When unstrained YAsO4 (chernovite, I41/amd) is measured, a = 7.039, c = 6.272 Å (single crystal) and the density is 4.87 g/cm³.
Q: What does PBE give for chernovite (YAsO4) (uniaxially strained by +1.6% along [100])?
A: The unit-cell parameter c is 6.335 angstrom, the density is 4.604 g cm⁻³, the mean nearest-neighbour distance is 1.822 angstrom, the shortest Y–neighbor distance in the first coordination shell is 2.323 angstrom, the longest Y bond length in the first coordination shell is 2.424 angstrom and the mean transverse strain ε_trans is -0.253 %.

Task: estimate the PBEsol result for ordered Cd0.5Hg0.5Te (P-4m2) (uniaxially strained by +1% along [100]).
Answer: unit-cell parameter c 6.439 angstrom, density 6.832 g cm⁻³, mean nearest-neighbour distance 2.817 angstrom, shortest Hg–neighbor distance in the first coordination shell 2.823 angstrom, longest Hg bond length in the first coordination shell 2.826 angstrom and mean transverse strain ε_trans -0.360 %

Task: estimate the PBEsol result for Sc4AlGaN6 (P4/nmm) (+1.5% biaxial strain parallel to (100)).
Answer: unit-cell parameter c 26.52 angstrom, density 4.622 g cm⁻³, mean nearest-neighbour distance 2.152 angstrom, shortest Sc–neighbor distance in the first coordination shell 2.130 angstrom, longest Sc bond length in the first coordination shell 2.351 angstrom and out-of-plane strain ε_⊥ for the (100) orientation -0.653 %

Task: estimate the PBE result for MgZnO2 (P-4m2) (+2.4% biaxial strain in the (100) plane).
Answer: unit-cell parameter c 4.660 angstrom, density 3.997 g cm⁻³, mean nearest-neighbour distance 2.008 angstrom, shortest Zn–neighbor distance in the first coordination shell 2.025 angstrom, longest Zn bond length in the first coordination shell 2.037 angstrom and out-of-plane strain ε_⊥ for the (100) orientation -1.781 %

As measured, unstrained Na5NiSO2 (P4/mmm) has a = 4.582, c = 8.141 Å (diffraction).
Task: estimate the PBEsol result for Na5NiSO2 (P4/mmm) (-2% biaxial strain parallel to (100)).
Answer: unit-cell parameter c 7.833 angstrom, density 2.457 g cm⁻³, mean nearest-neighbour distance 2.162 angstrom, shortest S–neighbor distance in the first coordination shell 2.955 angstrom, longest S bond length in the first coordination shell 3.203 angstrom and out-of-plane strain ε_⊥ for the (100) orientation 0.892 %

Q: What does PBEsol give for AgIn (P4/mmm) (-1% biaxial strain parallel to (100))?
A: The unit-cell parameter c is 4.143 angstrom, the density is 9.345 g cm⁻³, the mean nearest-neighbour distance is 3.011 angstrom, the shortest Ag–neighbor distance in the first coordination shell is 3.011 angstrom, the longest Ag bond length in the first coordination shell is 3.136 angstrom and the out-of-plane strain ε_⊥ for the (100) orientation is 1.926 %.

Q: What does r2SCAN give for Cs2CdPbBr6 (P4/mmm) (+1.5% biaxial strain parallel to (100))?
A: The unit-cell parameter c is 11.51 angstrom, the density is 4.525 g cm⁻³, the mean nearest-neighbour distance is 3.051 angstrom, the shortest Cd–neighbor distance in the first coordination shell is 2.704 angstrom, the longest Cd bond length in the first coordination shell is 2.944 angstrom and the out-of-plane strain ε_⊥ for the (100) orientation is -0.586 %.

Q: What does PBE give for Fe6Co6PtNi (P4mm) (+1% biaxial strain parallel to (100))?
A: The unit-cell parameter c is 20.50 angstrom, the density is 9.413 g cm⁻³, the mean nearest-neighbour distance is 2.461 angstrom, the shortest Ni–neighbor distance in the first coordination shell is 2.477 angstrom, the longest Ni bond length in the first coordination shell is 2.484 angstrom and the out-of-plane strain ε_⊥ for the (100) orientation is -1.312 %.

Task: estimate the PBEsol result for Ba2GaTaO6 (P4/mmm) (-1.2% biaxial strain parallel to (100)).
Answer: unit-cell parameter c 8.054 angstrom, density 8.009 g cm⁻³, mean nearest-neighbour distance 2.121 angstrom, shortest Ga–neighbor distance in the first coordination shell 1.980 angstrom and out-of-plane strain ε_⊥ for the (100) orientation 0.763 %

Q: What does PBEsol give for Mg6S5Se (P3m1) (-2% biaxial strain parallel to (10-10))?
A: The unit-cell parameter c is 19.25 angstrom, the density is 2.350 g cm⁻³, the mean nearest-neighbour distance is 2.437 angstrom, the shortest Se–neighbor distance in the first coordination shell is 2.509 angstrom, the longest Se bond length in the first coordination shell is 2.553 angstrom and the out-of-plane strain ε_⊥ for the (10-10) orientation is 2.179 %.

Task: estimate the PBEsol result for Hf3ZrO8 (P-4m2) (+3% biaxial strain in the (100) plane).
Answer: unit-cell parameter c 10.61 angstrom, density 9.203 g cm⁻³, mean nearest-neighbour distance 2.054 angstrom, shortest Hf–neighbor distance in the first coordination shell 2.036 angstrom, longest Hf bond length in the first coordination shell 2.086 angstrom and out-of-plane strain ε_⊥ for the (100) orientation -2.253 %

Q: What does r2SCAN give for AuCuIn2Sn4 (P-3m1) (-2.4% biaxial strain parallel to (10-10))?
A: The unit-cell parameter c is 11.43 angstrom, the density is 8.187 g cm⁻³, the mean nearest-neighbour distance is 2.775 angstrom, the shortest Au–neighbor distance in the first coordination shell is 2.822 angstrom, the longest Au bond length in the first coordination shell is 2.957 angstrom and the out-of-plane strain ε_⊥ for the (10-10) orientation is 2.718 %.

Task: estimate the PBE result for GeZnO2 (P3m1) (remark: doubtful).
Answer: unit-cell parameter c 6.948 angstrom

Q: What does PBE give for HfN (P63/mmc) (remark: doubtful)?
A: The unit-cell parameter c is 5.677 angstrom.

Task: estimate the PBEsol result for Cs6AuCuO2 (P-6m2) (+0.5% biaxial strain in the (0001) plane) (remark: doubtful).
Answer: unit-cell parameter c 6.952 angstrom and out-of-plane strain ε_⊥ for the (0001) orientation -0.170 %

Experiment gives unstrained Ru (P63/mmc) a = 2.704, c = 4.281 Å (293 K) and a density of 12.45 g/cm³ (wrought metal).
Task: estimate the PBE result for hcp Ru (P63/mmc) (-3% biaxial strain parallel to (10-10)).
Answer: unit-cell parameter c 4.166 angstrom, density 12.70 g cm⁻³, mean nearest-neighbour distance 2.601 angstrom, shortest Ru–neighbor distance in the first coordination shell 2.601 angstrom, longest Ru bond length in the first coordination shell 2.743 angstrom and out-of-plane strain ε_⊥ for the (10-10) orientation 2.120 %

Q: What does PBEsol give for In2PBi (R3m) (-0.8% uniaxial strain along [11-20])?
A: The unit-cell parameter c is 22.13 angstrom, the density is 6.250 g cm⁻³, the mean nearest-neighbour distance is 2.640 angstrom, the shortest Bi–neighbor distance in the first coordination shell is 2.825 angstrom, the longest Bi bond length in the first coordination shell is 2.913 angstrom and the mean transverse strain ε_trans is 0.282 %.

Q: What does PBEsol give for Pt6Au5Zn (P-6m2) (+1.6% biaxial strain in the (10-10) plane)?
A: The unit-cell parameter c is 28.47 angstrom, the density is 19.25 g cm⁻³, the mean nearest-neighbour distance is 2.731 angstrom, the shortest Pt–neighbor distance in the first coordination shell is 2.624 angstrom, the longest Pt bond length in the first coordination shell is 2.951 angstrom and the out-of-plane strain ε_⊥ for the (10-10) orientation is -1.430 %.

In the lab, RbO3Cl (R3m) shows a = 6.089, c = 8.174 Å (298 K, X-ray powder diffraction).
Q: What does PBE give for RbO3Cl (R3m) (remark: doubtful)?
A: The unit-cell parameter c is 9.215 angstrom.

Q: What does r2SCAN give for Cs2Zn3ZrF12 (R-3m) (remark: doubtful)?
A: The unit-cell parameter c is 19.34 angstrom and the longest Zn bond length in the first coordination shell is 2.157 angstrom.

Task: estimate the PBE result for Ba2ZrNbO6 (P4/mmm) (uniaxially strained by -1% along [100]).
Answer: unit-cell parameter c 8.381 angstrom, density 6.362 g cm⁻³, mean nearest-neighbour distance 2.237 angstrom, shortest O–neighbor distance in the first coordination shell 2.046 angstrom, longest O bond length in the first coordination shell 2.144 angstrom and mean transverse strain ε_trans 0.232 %

Task: estimate the LDA result for RbC8 (P6/mmm) (uniaxially strained by +2% along [0001]) (remark: doubtful).
Answer: unit-cell parameter c 5.619 angstrom

In experiments on unstrained HfO2 (phase not stated), the density is 10.108 g/cm³ (X-ray diffraction).
Q: What does PBEsol give for rutile HfO2 (uniaxially strained by -1% along [100])?
A: The unit-cell parameter c is 3.202 angstrom, the density is 9.469 g cm⁻³, the mean nearest-neighbour distance is 2.073 angstrom, the shortest O–neighbor distance in the first coordination shell is 2.073 angstrom, the longest O bond length in the first coordination shell is 2.077 angstrom and the mean transverse strain ε_trans is 0.376 %.

Q: What does PBEsol give for Li2InSb (P4/mmm) (remark: doubtful: the k-mesh, or the interpolation on it, may be too coarse)?
A: The unit-cell parameter c is 6.997 angstrom, the density is 5.254 g cm⁻³, the mean nearest-neighbour distance is 2.940 angstrom, the shortest Sb–neighbor distance in the first coordination shell is 2.928 angstrom and the longest Sb bond length in the first coordination shell is 2.928 angstrom.

Experiment gives unstrained PbTiO3 (perovskite, P4mm) a density of 8.014 g/cm³ (from unit-cell volume). Experiment gives unstrained PbTiO3 (tetragonal perovskite, P4mm) a = 3.9, c = 4.142 Å (298 K, X-ray powder diffraction).
Q: What does PBE give for tetragonal PbTiO3 (P4mm) (-1.5% uniaxial strain along [100])?
A: The unit-cell parameter c is 4.824 angstrom, the density is 7.150 g cm⁻³, the mean nearest-neighbour distance is 1.988 angstrom, the shortest O–neighbor distance in the first coordination shell is 1.744 angstrom, the longest O bond length in the first coordination shell is 2.000 angstrom and the mean transverse strain ε_trans is 0.744 %.

When unstrained K3NaCr2O8 (hexagonal, P-3m1) is measured, the density is 2.767 g/cm³. When unstrained K3NaCr2O8 (P-3m1) is measured, a = 5.857, c = 7.521 Å (X-ray diffraction).
Q: What does PBEsol give for K3NaCr2O8 (P-3m1) (+1% biaxial strain in the (10-10) plane)?
A: The unit-cell parameter c is 7.560 angstrom, the density is 2.777 g cm⁻³, the mean nearest-neighbour distance is 1.919 angstrom, the shortest Cr–neighbor distance in the first coordination shell is 1.629 angstrom, the longest Cr bond length in the first coordination shell is 1.655 angstrom and the out-of-plane strain ε_⊥ for the (10-10) orientation is -0.708 %.

Q: What does PBE give for PbZnSeTe (R3m) (remark: doubtful)?
A: The unit-cell parameter c is 22.31 angstrom.

Q: What does PBEsol give for Al3FeCo2Ni2 (I4mm) (uniaxially strained by +0.8% along [100])?
A: The unit-cell parameter c is 11.11 angstrom, the density is 6.735 g cm⁻³, the mean nearest-neighbour distance is 2.436 angstrom, the shortest Co–neighbor distance in the first coordination shell is 2.415 angstrom, the longest Co bond length in the first coordination shell is 2.874 angstrom and the mean transverse strain ε_trans is -0.207 %.

Task: estimate the PBEsol result for MnFePd3Ni3 (P-4m2) (-2.4% biaxial strain parallel to (100)).
Answer: unit-cell parameter c 7.226 angstrom, density 10.25 g cm⁻³, mean nearest-neighbour distance 2.502 angstrom, shortest Mn–neighbor distance in the first coordination shell 2.609 angstrom, longest Mn bond length in the first coordination shell 2.718 angstrom and out-of-plane strain ε_⊥ for the (100) orientation 2.885 %

Q: What does PBEsol give for ordered Sn0.25Ge0.75 (R3m) (-1% biaxial strain parallel to (11-20))?
A: The unit-cell parameter c is 20.29 angstrom, the density is 5.498 g cm⁻³, the mean nearest-neighbour distance is 2.495 angstrom, the shortest Sn–neighbor distance in the first coordination shell is 2.580 angstrom, the longest Sn bond length in the first coordination shell is 2.627 angstrom and the out-of-plane strain ε_⊥ for the (11-20) orientation is 0.641 %.

Q: What does PBE+D3(BJ) give for AuGaSTe (R3m) (remark: doubtful)?
A: The unit-cell parameter c is 20.09 angstrom and the Ga-site bond distance averaged over the first neighbor shell is 2.265 angstrom.

Q: What does r2SCAN give for In2NP (P3m1) (+0.8% biaxial strain parallel to (10-10))?
A: The unit-cell parameter c is 6.428 angstrom, the density is 5.544 g cm⁻³, the mean nearest-neighbour distance is 2.279 angstrom, the shortest N–neighbor distance in the first coordination shell is 2.180 angstrom, the longest N bond length in the first coordination shell is 2.305 angstrom and the out-of-plane strain ε_⊥ for the (10-10) orientation is -0.744 %.